Compound, Symmetry, System, Functional, Remark, Result, experiment
VTaCS2, P3m1, -, HSE06+D3(BJ), -, E_f -1.00 eV/atom, -
HgSnBi2, Fm-3m, -, DFT (PBEsol), doubtful, D(E) averaged from about 0.2 eV below to about 0.2 eV above EF 0.644 states/eV per atom; mean Fermi velocity ⟨vF⟩ 8.360 10⁵ m/s, -
WO3, P4/nmm, under +2.25% shear between [001] and [100], DFT (r2SCAN), -, elastic strain energy 1.406 meV per atom; shear stress σs 1.398 GPa, -
Heusler NbCo2Al, Fm-3m, parallel spins, DFT (PBEsol), -, average volume per atom 12.8 Å3/atom, -
Mg2ZrMnN4, P2/m, -, SevenNet-0 (machine-learned potential), -, lowest optical phonon frequency at Γ (imaginary shown as negative) 64.24 cm^-1, -
ScZrSnN, P-6m2, with the lattice vectors of ScTiSnN, DFT (PBEsol), -, calculated band gap 0.00 eV, -
GeC, R3m, -, hybrid DFT (HSE06), -, "calculated direct gap Eg,dir 4.333 eV", -
IrHgSe4, P2/m, -, SevenNet-0 (machine-learned potential), without LO-TO splitting, ω_max(Γ) 195 cm^-1, -
Ta3Si5C8, P3m1, -, DFT (PBEsol), -, average volume per atom 11.8 Å3/atom, -
Ta2MnPt9, P4/mmm, -, DFT (PBEsol), -, compression modulus 267 GPa, -
NiPd2CuSn4, C2/m, "+2.4% uniaxial strain along [001], other dimensions held", hybrid DFT (HSE06), -, calculated band gap 0.00 eV, -
Ba2LaRuO6, P-1, -, DFT (LDA), doubtful: it includes the strain energy of another functional's geometry, E_f -2.76 eV/atom, -
Ti3VC3N, R3m, -, DFT (PBEsol), -, D(E) averaged from about 0.2 eV below to about 0.2 eV above EF 0.335 states/eV per atom; G_VRH 211.4 GPa; Hill-averaged Young's modulus 510.4 GPa; elastic constant C11 564.5 GPa; elastic constant C12 137.6 GPa; elastic constant C13 167.6 GPa, -
Ga3As2Sb, P-3m1, -, OFR2, -, D(E) averaged from about 0.2 eV below to about 0.2 eV above EF 0.407 states/eV per atom, -
Cu7Pb, Fm-3m, -, GFN1-xTB (tight binding), -, lowest optical phonon frequency at Γ (imaginary shown as negative) 31.88 cm^-1, -
Mg2GeO4, Fd-3m, -, optB88-vdW, -, average volume per atom 10.5 Å3/atom, volume = 10.01 Å³/atom (diffraction)